Computed values

Task: estimate the r²SCAN result for a two-dimensional (2D) nanosheet of SnSe2.
Answer: E_vac − E_CBM 5.31 eV

Q: What does GGA-PBE give for In3Ga2ScN6 (No. 8)?
A: The computed minimum vertical band gap is 0.895 eV.

Task: estimate the GGA-PBE result for monoclinic HfO2 (No. 14) (+3% biaxial strain in the (100) plane) (remark: doubtful).
Answer: mean nearest-neighbour (NN) spacing 2.103 angstrom, shortest center-to-vertex distance in the Hf coordination polyhedron 2.072 angstrom and longest Hf bond length in the first coordination shell 2.376 angstrom

Q: What does WC give for TiSi (No. 65) (at 2.5 GPa)?
A: The electronic DOS in a window of about ±0.2 eV centered on the Fermi energy is 0.522 states/eV per atom.

Task: estimate the GGA-PBEsol result for PdPt3 (No. 65) (+1% uniaxial strain along [100]).
Answer: electronic DOS in a window of about ±0.2 eV centered on the Fermi energy 1.816 states/eV per atom, elastic strain energy 0.740 meV atom⁻¹ and uniaxial stress (tension positive) 1.585 GPa

Task: estimate the MACE-MPA-0 (machine-learned potential) result for ZrPbMg2O6 (No. 225) (remark: without LO-TO splitting).
Answer: highest phonon wavenumber at q = 0 (without LO–TO splitting) 835 cm-1

Task: estimate the GGA-PBE result for Sn3N4 (No. 220).
Answer: energy relative to the Fd-3m phase 123.5 meV atom⁻¹

Task: estimate the GFN1-xTB (tight binding) result for GeSn2 (P-3m1) (at 3 GPa).
Answer: V/N 28.8 A^3/atom

Task: estimate the r²SCAN result for NbTaK2O6 (No. 38).
Answer: V/N 12.9 A^3/atom

Task: estimate the PET-OMAD-S (machine-learned potential) result for Ge3Sn (No. 8).
Answer: V/N 25.6 A^3/atom

Q: What does GGA-PBEsol give for SnSiGe2 (P-4m2)?
A: The bulk modulus B is 64 GPa.

Task: estimate the GGA-PBEsol result for kesterite SnZnCu2Se4 (No. 82) (+1.5% biaxial strain in the (001) plane).
Answer: V/N 22.9 A^3/atom
In experiments on unstrained SnZnCu2Se4 (I-42m), the volume is 22.93 Å³/atom (diffraction).

Task: estimate the GLLB-SC result for Li2MgZrO4 (I-4m2) (+0.8% uniaxial strain along [001]).
Answer: computed minimum vertical band gap 6.282 eV

Task: estimate the PET-MAD-S 1.6 (machine-learned potential) result for TaZrSi2 (No. 25) (at 2.5 GPa).
Answer: V/N 16.6 A^3/atom

Q: What does LDA give for Al4GaP4As (No. 160) (at 8 GPa)?
A: The harmonic mean of the directional hole effective masses is 0.332 m_e.

Task: estimate the LDA result for γ-CuBr (started as I-4m2).
Answer: V/N 20.8 A^3/atom
Experiment gives it a volume of 23.03 Å³/atom (diffraction).

Task: estimate the GGA-PBE result for BiAu2InSb2 (No. 160).
Answer: V/N 27.3 A^3/atom

Task: estimate the r²SCAN+rVV10 result for MnNbBr6 (P-31m).
Answer: maximum site-projected spin moment 4.361 μ_B

Q: What does GGA-PBE give for Ti5C2N3 (I4/mmm) (-1.5% uniaxial strain along [001])?
A: The mean transverse strain ε_trans is 0.280 %.

Q: What does r²SCAN+D3(BJ) give for hexagonal HgO?
A: The V/N is 16.2 A^3/atom.
When HgO (Imm2) is measured, the volume is 16.13 Å³/atom (diffraction).

Task: estimate the PET-OMat-S (machine-learned potential) result for CoPtCu (P3m1).
Answer: V/N 13.1 A^3/atom

Q: What does PET-OMAD-S (machine-learned potential) give for WMoN2 (P3m1)?
A: The isotropic shear modulus μ (Hill approximation) is 68.44 GPa, the Hill Young's modulus E_H is 189.5 GPa, the single-crystal elastic constant C11 is 309.4 GPa, the single-crystal elastic constant C12 is 195.5 GPa, the single-crystal elastic constant C13 is 255.9 GPa and the single-crystal elastic constant C33 is 623.4 GPa.

Q: What does SevenNet-0 (machine-learned potential) give for Nb3TaO8 (No. 47) (+1% biaxial strain in the (010) plane)?
A: The elastic strain energy is 3.386 meV atom⁻¹ and the average in-plane stress (σ_xx + σ_yy)/2 (tensile > 0) is 4.353 GPa.

Q: What does GGA-PBE give for β-Ge3N4 (+2% biaxial strain in the (0001) plane) (remark: doubtful)?
A: The harmonic mean of the directional hole effective masses is 3.113 m_e and the elastic strain energy is 11.44 meV atom⁻¹.

Q: What does optB88-vdW give for RhMn (No. 221)?
A: The magnetization M is 2.03 μB per atom.

Q: What does rigid-ion Morse (force field) give for CaSrO2 (No. 62)?
A: The bulk modulus B is 81 GPa.

Q: What does HSE06 give for ZrTiS4 (P-3m1) (-2.4% biaxial strain in the (0001) plane) (remark: doubtful: the step to a band edge, which was taken from another method's bands, may not hold here)?
A: The computed minimum vertical band gap is 1.179 eV.

Q: What does GGA-PBEsol give for NiRuSi2 (No. 4)?
A: The V/N is 12.0 A^3/atom.

Task: estimate the PET-MAD-S 1.6 (machine-learned potential) result for PbGe3 (P3m1).
Answer: single-crystal elastic constant C44 22.12 GPa

Q: What does WC give for beta-cristobalite SiO2 (No. 122)?
A: The V/N is 13.9 A^3/atom.
Measurements on SiO2 (P3121) find a volume of 12.62 Å³/atom (diffraction).

Task: estimate the GGA-PBE result for NiPtCo (No. 156).
Answer: computed band gap 0.00 eV

Q: What does r²SCAN give for MoWO5 (No. 12) (C2/m order with 71% unlike pairs)?
A: The electronic DOS in a window of about ±0.4 eV centered on the Fermi energy is 0.311 states/eV per atom.